* YSc5Ga2O2 in Amm2: HSEsol+SOC calculated bandgap energy 0.0 eV
* Rh5NiIn6 (001) surface in P2/m, 13.7-Å-thick slab: r2SCAN+rVV10 (remark: doubtful: the k-mesh, or the interpolation on it, may be too coarse) work function 4.7 eV
* Mo2Ru3Co3 in P-6m2, neutral Mo-site vacancy (V_Mo) (site 1 of 2), supercell size: 24 atoms, reference: pure elements: AM05 (remark: doubtful: it includes the strain energy of another functional's geometry) formation energy 4.2 eV
* ScTlGeCl6 (11-20) surface in P312, 13.4-Å-thick slab: HSE γ_surf 0.1 J/m²
* SiBiTe3 in P-31m: B1WC calculated bandgap energy 1.4 eV [experiment: SiBiTe3 (R-3): band gap = 0.25 eV (infrared absorption edge)]
* Nb8Co (100) surface in I4/mmm, 4.8-Å-thick slab: r²SCAN (remark: doubtful: the cells may be in different spin or electronic states, so their differences needn't come from the stated change) γ_surf 2.5 J/m²
* CaCo4Sn6 (001) surface in I-42m, 4.6-Å-thick slab: r2SCAN+rVV10 (remark: doubtful) DOS near EF (about ±0.2 eV) 1.072 states/eV per atom
* BaMg2Ga6 in Immm: TM DOS near EF (about ±0.2 eV) 0.324 states/eV per atom
* BaHf2O5 in C2/m, S at the O position (S_O) (site 5 of 8), 1 out of 30: SevenNet-0 (machine-learned potential) substitution energy E_sub 3.1 eV
* ZrCuAl (10-10) surface in P-62m, 22.7-Å-thick slab: r²SCAN DOS near EF (about ±0.2 eV) 0.581 states/eV per atom
* MgCd2Hg2O5 in C2/m: GGA-PBEsol DOS near EF (about ±0.4 eV) 0.118 states/eV per atom
* Lu2Sc2CS3 in Cmmm: HSE (remark: doubtful: it includes the strain energy of another functional's geometry) enthalpy of formation -1.8 eV per atom
* SbAsN2O2 in P1: r²SCAN electron band mass 0.49 m_e
* MgCd4O5 in I4/m, (001) surface, 4.6 Å film: r2SCAN+D3(BJ) (remark: doubtful: it includes the strain energy of another functional's geometry) γ_surf 1.0 J/m²
* Sc3SeS2 (100) surface in Immm, 5.5-Å-thick slab: DFT-LDA DOS near EF (about ±0.2 eV) 0.618 states/eV per atom
* NbMoSn2S8 in Pmm2, neutral Mo antisite on the Sn site (Mo_Sn) (site 1 of 2), supercell size: 24 atoms, reference: pure elements: MS0 (remark: doubtful: it includes the strain energy of another functional's geometry) formation energy -1.6 eV
* CoTeI in Pmmn, neutral I antisite on the Te site (I_Te), supercell of 24 atoms: r2SCAN+rVV10 DOS near EF (about ±0.4 eV) 0.372 states/eV per atom, spin polarization ratio near the Fermi energy 12.56 %, total spin magnetic moment of the cell 1.86 Bohr magnetons, largest on-site spin moment 0.587 Bohr magnetons
* W2S3Se in Cm, 2D sheet, 1 layer thick: r2SCAN+rVV10 (remark: doubtful) E_vac − E_VBM 5.9 eV
* Y5ErO9 in P31m, pair in the middle configuration: MS-PBEl (remark: doubtful: it includes the strain energy of another functional's geometry) E_int of the pair (< 0 for attraction) -0.095 eV
* PtAlO4 in I41md, neutral Pt-site vacancy (V_Pt), supercell of 24 atoms: GGA-PBEsol DOS near EF (about ±0.4 eV) 0.651 states/eV per atom
* HgZn4S2Te3 (010) surface in Cm, 4.1-Å-thick slab: GGA-PBEsol E_vac − E_VBM 5.6 eV
* BaSbO2Cl (100) surface in Cmcm, 8.7-Å-thick slab: HSE conduction band minimum below the vacuum level 3.6 eV
* Sc5Bi (010) surface in Cmmm, 20.9-Å-thick slab: HSE work function 3.6 eV
* CaLa3Se4 in Pm-3m, neutral La antisite on the Ca site (La_Ca), supercell of 32 atoms: HSE DOS near EF (about ±0.4 eV) 0.434 states/eV per atom